DFT results

compound & symmetry & system & theory & remark & result & experimental value \\
\hline
layered perovskite Sr$_2$Nb$_2$O$_7$ & Cmc2$_1$ & - & RPBE & - & cell length a 3.977 angstrom; b lattice parameter 27.616 angstrom; lattice parameter c 5.935 angstrom & a = 3.933, b = 26.726, c = 5.683 Å (diffraction, on the paper's own axes) \\
InAlP$_2$ & I$\bar{4}$2d & on the r2SCAN structure & an optimally tuned hybrid with spin-orbit coupling & - & calculated minimum direct band gap 2.50 eV & In0.5Al0.5P (zincblende random alloy, F-43m): smallest direct gap 2.6 eV (film, low-temperature optical absorption) \\
CsCl-type CsBr & - & - & r2SCAN & - & atomic volume 40 Å3/atom & - \\
VCl$_3$ & R$\bar{3}$ & - & revTPSS & it relaxed far from the starting structure & net magnetic moment μ 0.5 μB per atom & - \\
cubic Laves phase HfCo$_2$ & - & - & OFR2 & - & μ$_{spin}$(Hf) 0.13 μ_B; μ$_{spin}$(Co) 0.89 μ_B & - \\
tetragonal KO2 & I4/mmm & - & PBEsol & - & net magnetic moment μ 0.3 μB per atom & - \\
Cs$_2$CdGe$_3$S$_8$ & P2$_1$2$_1$2$_1$ & - & HSE06 & - & cell length a 7.558 angstrom; b lattice parameter 13.585 angstrom; lattice parameter c 17.248 angstrom & a = 7.419, b = 12.51, c = 17.084 Å (293 K, diffraction, on the paper's own axes) \\
Be$_3$Mn$_4$Si$_3$O$_{12}$S & P$\bar{4}$3n & - & r2SCAN & - & ΔE$_f$ -2.6 eV atom⁻¹ & - \\
MgAl2O4 spinel & Fd-3m & - & B3LYP & without LO-TO splitting & highest phonon wavenumber at q = 0 (without LO–TO splitting) 766 cm⁻¹ & highest zone-centre phonon 768 cm⁻¹ (cubic spinel, single crystal, confocal Raman) \\
hexagonal Ce$_3$Al & - & - & revTPSS & - & atomic volume 25 Å3/atom & volume 29.27 Å³/atom (diffraction) \\
zinc-blende GaP & F-43m & - & vdW-DF3-opt2 & - & cell length a 5.476 angstrom & a = 5.449 Å (300 K) \\
C15 NbCo$_2$ & - & - & rVV10 & - & cell length a 6.770 angstrom & a = 6.75 Å (MgCu2 type (C15)) \\